Computed values

IrCoSi (P4/nmm); PBEsol; minimum optical phonon frequency ω_min at the Γ point (imaginary modes negative) 78.35 1/cm
Sc3CoPt2 (P4/mmm); r2SCAN; DOS within ~0.2 eV of E_F 0.396 states/eV per atom; spin polarization near the Fermi level 29.76 %; largest atomic spin magnetic moment 1.497 μ_B
InBiSb2S3Te3 (Cm), Cm ordering, 100% unlike pairs; rev-vdW-DF2; ΔH_f -0.3 eV atom⁻¹
PtNi (R-3m); LDA+SOC; DOS within ~0.2 eV of E_F 1.643 states/eV per atom; largest atomic spin magnetic moment 0.683 μ_B; largest orbital moment magnitude on any atom 0.047 μ_B; vs experiment: Ni0.5Pt0.5 (alloy, Fm-3m): ordered moment 0.28 μB (for Ni, magnetic diffuse neutron scattering)
C14H10 (P21), at 3 GPa; PBEsol+D3(BJ) (remark: doubtful); m_e* 2.28 m₀
CeNiPb (P63/mmc); r2SCAN; volume 23 A^3/atom
CoPt3Ni4 (Imm2); PBEsol+DMFT; largest lasting magnetic moment of any d shell in the paramagnetic regime 1.434 μ_B; largest instantaneous d-shell magnetic moment 1.833 μ_B; effective mass enhancement 2.367
PbZrN2 (I-42d), constrained to the BaZrN2 lattice; r2SCAN; calculated lowest direct band-gap energy E_dir 1.136 eV
MnP-type zirconium monotelluride (Pnma), under +1.5% shear between [010] and [001]; SCAN; DOS within ~0.2 eV of E_F 0.395 states/eV per atom
RuPt2AgAl4 (Pmmm); PBEsol; ρ 10.27 g/cm³; average nearest-neighbor distance ⟨d_NN⟩ 2.626 angstrom; unit-cell parameter a 3.075 angstrom; unit-cell parameter b 5.871 angstrom; c-axis lattice parameter 6.332 angstrom; average distance from the Ru site to its 8 nearest neighbors 2.601 angstrom
UCoSn5 (P4/mmm); PBEsol (remark: doubtful); magnetic moment per atom 0.3 Bohr magnetons per atom
SrAgPb (P-62m); HSE12s; volume 29 A^3/atom